With r2SCAN+rVV10 shifted to the HSE06 gap, we obtain for C16H14N2NiO5 (P-1) a refractive index at 589 nm at 16° to the c axis of 1.59, a n (λ = 589 nm, E at 15° to b) of 1.88 and a refractive index n at 36° from [100] (λ = 589 nm) of 2.02.
Calculations on SrNiPt (P63/mmc) with DFT (r2SCAN) yield a Drude plasma energy ħΩ_p of 2.08 eV, a square root of the mean-square Fermi velocity of 3.76 ×10⁵ m/s, an interconnect figure of merit ρλ of 49.0 ×10⁻¹⁶ Ω m², a ħω_p,min of 1.98 eV, a maximum plasma frequency of 2.13 eV and a resistivity–mean free path product along the best axis of 40.8 ×10⁻¹⁶ Ω m².
Calculations on Ba2MnTiO6 (Fm-3m, No. 225) with hybrid DFT (HSE06) yield a calculated lowest direct bandgap of 2.82 eV.
With DFT (r2SCAN), we obtain for SrCoIrP2 (I-4m2, No. 119) a magnitude of the Co quadrupole coupling constant of 35.3 MHz, a highest Co NQR frequency of 7.57 MHz, an EFG tensor eigenvalue Vzz for P of -2.22 ×10²¹ V/m² and an EFG asymmetry parameter η at the P site of 0.42.
With DFT (r2SCAN), we obtain for Hf6RuRh5 (Cmmm, No. 65) an average Bader volume of Hf of 13.2 Å3, an average Bader volume of Ru of 21.3 Å3 and an average Bader volume of Rh of 21.0 Å3.
With r2SCAN+rVV10, we obtain for Pa2Br5 (P21/m, No. 11) an E_above_hull of 65 meV per atom, an E_coh of 4.51 eV per atom, a ρ_calc of 7.00 g/cm^3 and an energy of formation including the spin-orbit interaction of -1.479 eV per atom.
Calculations on Na2YMoF8 (P2/m, No. 10) with r2SCAN+U yield an E(VB) − E(VB−1) in the spin channel of the valence-band maximum of 0.42 eV.
Calculations on Sb-121 Mossbauer data on Y5Sb4Se (Immm, No. 71) with r2SCAN+rVV10 yield a ⟨δ⟩ relative to InSb of 1.58 mm/s.
Calculations on Al5Si (P-62m) with DFT (r2SCAN) yield an EFG tensor eigenvalue Vzz for Si of -0.04 ×10²¹ V/m².
Calculations on Sn-119 Mossbauer data on La2Pd3InSn4 (P-4m2, No. 115) with DFT (r2SCAN) yield a mean IS (vs. CaSnO3 or SnO2) of 1.78 mm/s.
With r2SCAN+rVV10 shifted to the HSE06 gap, we obtain for C16H18N2O9 (P1, No. 1) a refractive index n at 24° from [100] (λ = 589 nm) of 1.50, a refractive index at 589 nm at 15° to the c axis of 1.89 and a n (λ = 589 nm, E at 33° to b) of 1.97.
Calculations on C14H12Br2N2Pb (C2/c, No. 15) with r2SCAN+rVV10 yield a Pb 6p orbital occupancy per atom of 1.1, a DOS-weighted average of E − E_VBM over occupied Pb 6p states of -2.25 eV, a C 2p orbital occupancy per atom of 2.8, a DOS-weighted average of E − E_VBM over occupied C 2p states of -5.20 eV, a Br 4p orbital occupancy per atom of 5.5 and a DOS-weighted average of E − E_VBM over occupied Br 4p states of -1.13 eV.
With r2SCAN+rVV10 shifted to the HSE06 gap, we obtain for C18H12Cl2N2O4 (P-1) a calculated absorption onset relative to the band gap of 0.22 eV, a direct absorption edge (α = 10 μm⁻¹) of 2.77 eV, an α_direct at λ = 589 nm of 0.00 per μm and an ideal solar cell efficiency for a 0.5 μm thick absorber with direct absorption only of 11.7 %.
Calculations on NaAgF6 (R-3, No. 148) with hybrid DFT (HSE06) yield a calculated lowest direct bandgap of 3.68 eV and a calculated energy gap including spin-orbit interaction of 3.68 eV.
Calculations on SrAg2BiSb (P4/nmm, No. 129) with r2SCAN+rVV10 yield a Drude plasma energy ħΩ_p of 4.35 eV, a square root of the mean-square Fermi velocity of 9.18 ×10⁵ m/s, an interconnect figure of merit ρλ of 25.3 ×10⁻¹⁶ Ω m², a ħω_p,min of 1.26 eV, a maximum plasma frequency of 5.25 eV and a resistivity–mean free path product along the best axis of 17.6 ×10⁻¹⁶ Ω m².
Calculations on Y2Ni3ZnSi4 (P-4m2, No. 115) with DFT (r2SCAN) yield an unscreened free-carrier plasma energy ħω_p of 4.88 eV, a lowest principal unscreened plasma frequency of 3.29 eV, an energy of the lowest-lying plasmon of 17.21 eV, a solar absorptance at zero transmittance of 45 %, a visible transmittance T_vis at a film thickness of 10 nm of 30 % and a width of the photon-energy range with hyperbolic dispersion of 0.00 eV.
With r2SCAN+rVV10, we obtain for IBrCl2 (P-1, No. 2) an effective mass mn* for electrons 18° away from [1−11] of 0.32 mₑ, an effective mass mn* for electrons 18° away from [110] of 0.82 mₑ and an effective mass mn* for electrons 24° away from [1−10] of 12 mₑ.
Calculations on magnesium orthoborate (R-3c, No. 167) with DFT (r2SCAN) yield an average Bader volume of Mg of 5.0 Å3, an average Bader volume of B of 1.4 Å3 and an average Bader volume of O of 13.9 Å3.
With hybrid DFT (HSE06), we obtain for platinum monosulfide (P42/m, No. 84) a calculated lowest direct bandgap of 1.36 eV, a calculated energy gap including spin-orbit interaction of 1.19 eV and a calculated SOC-corrected minimum direct gap of 1.19 eV. In the lab, PtS (P42/mmc) shows an optical gap of 1.4 eV (at an unstated temperature, by diffuse reflectance). In the lab, PtS (tetragonal, B17, P42/mmc) shows an optical gap of 0.8 eV (polycrystal).
Calculations on Rb2Zr3OF12 (R-3m, No. 166) with DFT (r2SCAN) yield an energy separation between the two highest valence bands of 0.00 eV.
Calculations on Mn3Co2 (R-3m) with r2SCAN with spin–orbit coupling yield a μ_orb of Co (spins ∥ c) of 0.046 μB and an orbital contribution to the Co magnetic moment with spins oriented along the a axis of 0.047 μB.
With r2SCAN shifted to the HSE06 gap, we obtain for LuP5O14 (C2/c) a refractive index at 589 nm normal to the bc plane of 1.60, a refractive index for 589 nm light polarised parallel to the b-axis of 1.62 and an index of refraction for c-polarized light (589 nm) of 1.63.
With DFT (r2SCAN), we obtain for MgGa2Bi (P4/mmm, No. 123) an average Bader volume of Mg of 7.7 Å3, an average Bader volume of Ga of 23.5 Å3 and an average Bader volume of Bi of 36.3 Å3.
With hybrid DFT (HSE06), we obtain for RbLi6IrO6 (R-3m, No. 166) a calculated bandgap of 1.69 eV.
Calculations on Cd2TcBr8 (C2/m, No. 12) with r2SCAN+rVV10 shifted to the HSE06 gap yield a long-wavelength refractive index of 2.17, an electronic part of the relative permittivity (εel) of 4.70, a refractive index n (λ = 589 nm) of 2.36, a long-wavelength refractive-index anisotropy of 0.065, a birefringence Δn at 589 nm of 0.098 and a direct absorption edge (α = 1 μm⁻¹) of 2.48 eV.
With r2SCAN+U, we obtain for Mn2PaF11 (C2/c, No. 15) an E_above_hull of 76 meV per atom, a ρ_calc of 4.72 g/cm^3 and an energy of formation including the spin-orbit interaction of -3.251 eV per atom.
With DFT (r2SCAN), we obtain for MgZn2-type CrBe2 an average electron effective mass of 1.60 mₑ.
With r2SCAN+rVV10, we obtain for AgAuCl2 (C2/m, No. 12) an effective mass of electrons in the layer plane of 0.69 mₑ, an electron DOS effective mass of 1.2 mₑ, a Nc at 300 K of 3.2e+19 cm^-3, an energy separation to the next conduction band of 1.03 eV, a hole effective mass of 1.2 mₑ and an in-plane mh* of 1.0 mₑ.
Calculations on PNH2F2 (P21/c, No. 14) with r2SCAN+rVV10 yield a P 3p orbital occupancy per atom of 1.8, a DOS-weighted average of E − E_VBM over occupied P 3p states of -3.80 eV, a N 2p orbital occupancy per atom of 4.4, a DOS-weighted average of E − E_VBM over occupied N 2p states of -4.59 eV, a H 1s orbital occupancy per atom of 0.5 and a DOS-weighted average of E − E_VBM over occupied H 1s states of -6.82 eV.
Calculations on MgAl2Ge2 (P-3m1, No. 164) with DFT (r2SCAN) yield an EFG tensor eigenvalue Vzz for Mg of 0.08 ×10²¹ V/m², an EFG asymmetry parameter η at the Mg site of 0.00, a magnitude of the Mg quadrupole coupling constant of 0.369 MHz, a highest Mg NQR frequency of 0.111 MHz, an EFG tensor eigenvalue Vzz for Al of 0.56 ×10²¹ V/m² and an EFG asymmetry parameter η at the Al site of 0.00.
Calculations on YPd5P (P4/mmm, No. 123) with DFT (r2SCAN) yield an absorption cross section per unit volume of a small sphere in water from 400 to 700 nm of 16 μm²/μm³ and an absorption cross section per unit volume of a small sphere in water from 700 to 1350 nm of 3.2 μm²/μm³.
Calculations on CuNb(PO4)2 (P21/m, No. 11) with DFT (r2SCAN) yield an electron DOS effective mass of 9.7 mₑ, a Nc at 300 K of 7.5e+20 cm^-3, an energy separation to the next conduction band of 0.00 eV, a hole effective mass of 4.1 mₑ, a m*_DOS,h of 8.1 mₑ and an effective DOS Nv (T = 300 K) of 5.8e+20 cm^-3.